{"formula": "CaGaO(BO3)", "sg": "Ccc2", "xc": "r2SCAN", "average volume per atom [Å3/atom]": 13.4, "experimental value": "volume 13.38 Å³/atom (diffraction)"}
{"formula": "VS2", "sg": "Fmm2", "xc": "r²SCAN+rVV10", "average volume per atom [Å3/atom]": 17.9}
{"formula": "Be₄O₇Te", "sg": "No. 216", "xc": "r2SCAN", "average volume per atom [Å3/atom]": 9.1, "experimental value": "volume 9.06 Å³/atom (diffraction)"}
{"formula": "pyrochlore Cd₂O₇Os₂", "xc": "r2SCAN", "average volume per atom [Å3/atom]": 12.1}